tetragonal Sr2Rh2GeSi (P4mm, No. 99) by vdW-DF3-opt1 (remark: doubtful: it relaxed to a cell whose proportions differ from the given one's by over 8%) -> theoretical band gap 0.00 eV
tetragonal K2GeBr4 (I4/mmm, No. 139) by hybrid DFT (HSE06) -> theoretical band gap 1.68 eV
rhombohedral BiInSe3 (bismuth indium selenide) (R3m, No. 160) by HISS+SOC -> theoretical band gap 0.85 eV [experiment: BiInSe3 (alloy, R-3m): band gap 0.85 eV (film, optical)]
sinoite (disilicon dinitride oxide) by r2SCAN+D4 -> theoretical band gap 5.60 eV
orthorhombic UTcC2 (uranium technetium carbide) (Pnma, No. 62), strained +1.5% in shear between [001] and [100] by hybrid DFT (HSE06) -> theoretical band gap 0.00 eV
trigonal Cd2ZnS2Te (P3m1, No. 156) by DFT (PBEsol) -> theoretical band gap 0.00 eV
tetragonal Ba2Hg2AsSbF2 (P4mm, No. 99) by optB88-vdW -> theoretical band gap 0.00 eV
trigonal CsTlHg2Sb2 (cesium thallium mercury antimonide) (P-3m1, No. 164) by DFT (PBEsol) -> theoretical band gap 0.00 eV